Q: What does r2SCAN give for CuOSc3 [#63] (external pressure of 1.5 GPa)?
A: The longest Cu–neighbour distance in the first coordination sphere is 2.986 angstrom and the volume change is -1.367 %.

Task: estimate the non-SCC DFTB (tight binding) result for SiO2 [P21].
Answer: average volume per atom 13.9 Å3/atom
In experiments on SiO2 (P3221), the volume is 12.58 Å³/atom (298 K, diffraction).

Task: estimate the PBEsol result for alpha-H2O4U (biaxially strained by +2% in the (100) plane).
Answer: lowest zone-center optical phonon frequency (negative if imaginary) 51.91 cm⁻¹, average electronic part of the relative permittivity 4.227 and direction-averaged n(0) 2.056
Measurements on unstrained H2O4U (β, Pbca) find a refractive index of 1.745 (at 589 nm, middle principal value).

Q: What does HSE06 give for CuO5Sr4 [#87]?
A: The maximum atom-resolved spin moment is 0.705 μB.

Q: What does PBEsol give for VNi3Se4 [P-42m] (+2% biaxial strain in the (001) plane)?
A: The average volume per atom is 18.7 Å3/atom.

Q: What does PBEsol give for CoCu [#166] (external pressure of 2 GPa)?
A: The density is 9.455 g/cc, the average nearest-neighbor distance ⟨dNN⟩ is 2.451 angstrom and the min. NN distance for Cu is 2.451 angstrom.

Q: What does r2SCAN-L give for Al5AsIn2Sb6 [#160] (biaxially strained by -4.5% in the (0001) plane)?
A: The strain energy is 45.58 meV per atom and the mean in-plane stress (negative in compression) is -5.759 GPa.

Task: estimate the GLLB-SC result for Ga2Se4Te [#87] ([001] axis strained by +2%, remaining dimensions unchanged).
Answer: electron effective mass m* 0.27 m_0

Q: What does HSE06+D3 give for CCuNO [#11] (biaxially strained by +1.5% in the (001) plane)?
A: The calculated energy gap is 4.51 eV.

Task: estimate the PET-OMAD-S (machine-learned potential) result for B6CaCrV [#44] (biaxially strained by -1.6% in the (001) plane).
Answer: average volume per atom 9.0 Å3/atom

Q: What does SevenNet-l3i5 (machine-learned potential) give for S2Ta [#205] (remark: doubtful: it includes the strain energy of another functional's geometry)?
A: The structural energy difference relative to the R-3m form is 387.2 meV per atom.

Task: estimate the PBEsol+SOC result for AlH6Sm [#166].
Answer: calculated energy gap 0.00 eV

Q: What does HSE06 give for Ag6Au2In [Immm]?
A: The density of states N(E) averaged over approximately EF ± 0.2 eV is 0.226 states/eV per atom.

Task: estimate the PET-OMat-S (machine-learned potential) result for TiCo3B2 [P6/mmm].
Answer: average volume per atom 9.8 Å3/atom

Task: estimate the PBEsol result for CaCdGa3 [#119].
Answer: lowest zone-center optical phonon frequency (negative if imaginary) 55.97 cm⁻¹

Task: estimate the HSE06 result for CPbY2 [#194].
Answer: average volume per atom 22.8 Å3/atom

Task: estimate the PBEsol result for Cu4GeNi2O10Si [#8] ([001] axis strained by +2.25%, remaining dimensions unchanged) (remark: doubtful).
Answer: strain energy 4.448 meV per atom and uniaxial tensile stress (negative in compression) 5.401 GPa

Q: What does r2SCAN give for BIr4 [#166]?
A: The calculated energy gap is 0.00 eV.

Q: What does PBEsol give for In2Lu6O [#225] ((001) plane strained biaxially by +2%, remaining dimensions unchanged)?
A: The density of states N(E) averaged over approximately EF ± 0.2 eV is 0.881 states/eV per atom, the strain energy is 8.474 meV per atom and the mean in-plane stress (negative in compression) is 3.072 GPa.

Q: What does PBEsol give for Ag2AuSn [#123]?
A: The average volume per atom is 18.3 Å3/atom.

Task: estimate the r2SCAN result for C2Y3 [#166] (external pressure of 1.5 GPa).
Answer: average volume per atom 20.9 Å3/atom

Q: What does HSE06 give for AgC2N2Rb [#166]?
A: The calculated energy gap is 4.96 eV.

Q: What does EAM (force field) give for AlMg3Pd4 [#123] (P4/mmm ordering, 33% unlike pairs)?
A: The relative energy vs. Im-3m ordering is -39.20 meV per atom.

Task: estimate the PBEsol+D3(BJ) result for C16H14IN3Se2 [#1] (remark: doubtful: it includes the strain energy of another functional's geometry).
Answer: formation energy 0.06 eV/atom

Task: estimate the PBEsol result for Mn2Ag5Ga [Pbam] (remark: not the ground state).
Answer: longitudinal wave speed cL in a polycrystal 4.054 km s⁻¹, polycrystalline transverse sound velocity 1.858 km s⁻¹ and Debye temperature derived from elastic moduli 247.2 K

Task: estimate the PBEsol result for C40 Si2Ta [#181] (biaxially strained by +0.75% in the (0001) plane).
Answer: calculated energy gap 0.00 eV
When unstrained Si2Ta (P6422) is measured, the band gap is 0 eV (a metal, no gap).

Q: What does vdW-DF3-opt2 give for PdZnIn4 [P4/mmm]?
A: The density of states N(E) averaged over approximately EF ± 0.2 eV is 0.373 states/eV per atom.

Task: estimate the LDA result for FeNiPdPt [#10].
Answer: density of states N(E) averaged over approximately EF ± 0.2 eV 1.022 states/eV per atom, average band velocity magnitude at EF 2.972 10⁵ m/s, spin polarization near the Fermi level -63.15 % and maximum atom-resolved spin moment 3.048 μB

Q: What does HSE06 give for Ba6O8Sn [#225] (biaxially strained by +1.5% in the (001) plane)?
A: The density is 5.621 g/cc, the average nearest-neighbor distance ⟨dNN⟩ is 2.441 angstrom, the shortest Sn–neighbor distance in the first coordination shell is 2.149 angstrom, the longest Sn–neighbour distance in the first coordination sphere is 2.165 angstrom and the strain along the (001) plane normal is -1.072 %.

Q: What does EAM (force field) give for Ti2Cu7 [C2/m]?
A: The GH is 44.90 GPa, the VRH Young's modulus is 118.4 GPa, the VRH Poisson's ratio is 0.318, the longitudinal wave speed cL in a polycrystal is 4.730 km s⁻¹, the polycrystalline transverse sound velocity is 2.443 km s⁻¹ and the Debye temperature derived from elastic moduli is 344.1 K.

Q: What does MACE-MPA-0 (machine-learned potential) give for Pd12TaTiV2 [#139]?
A: The GH is 98.49 GPa, the VRH Young's modulus is 251.3 GPa, the elastic stiffness constant C11 is 331.2 GPa, the elastic stiffness constant C12 is 94.39 GPa, the elastic stiffness constant C13 is 136.9 GPa and the elastic stiffness constant C33 is 280.5 GPa.

Q: What does r2SCAN give for HgNa2SSe3Si [#8] (remark: doubtful)?
A: The directionally averaged hole effective mass (harmonic mean) is 0.955 m_0.